NaCdAsO4 (Pnma): calculated and measured properties

Volume
- calculated, SevenNet-0 (machine-learned potential): 14.44 Å³/atom
- calculated, DFT-PBE: 14.33 Å³/atom
- calculated, DFT-r2SCAN: 13.69 Å³/atom
- lab: 13.66 Å³/atom (293 K, diffraction)